Simulation summary

GaInO3 (space group C2/m); optB86b-vdW; conduction-band effective mass 0.19 mₑ
CrB-type ZrNi, at 10 GPa; PW91; V/N 15.8 Å3/atom [measured: ZrNi (Cmcm) at ambient pressure: volume = 16.65 Å³/atom (diffraction)]
MnCo3 (space group Pm-3m); GGA-PBEsol; mean Fermi speed 2.705 10⁵ m/s; maximum spin magnetic moment on a single atom 2.165 μ_B [measured: Co0.75Mn0.25 (alloy, Fm-3m): ordered moment = 0.6 μB (for Co, average moment)]
MoSTe (space group R3m, rhombohedral), -1.2% biaxial strain in the (0001) plane; PBE+D3(BJ); V/N 20.0 Å3/atom
La2V2O9 (space group C2/m, monoclinic); GGA-PBEsol; V/N 13.1 Å3/atom
chalcopyrite ZnSiAs2, -3% biaxial strain in the (100) plane, other dimensions held; mBJ; calculated minimum vertical band gap 1.518 eV [measured: unstrained ZnSiAs2 (I-42d): smallest direct gap = 2.13 eV (300 K, A transition, electroreflectance)]
WC-type NbN; GGA-PBE; E_form -1.24 eV per atom [measured: NbN (phase not stated): formation enthalpy = -1.225 eV/atom (298.15 K)]
Zn3InGaO6 (space group R3m); AM05; V/N 11.8 Å3/atom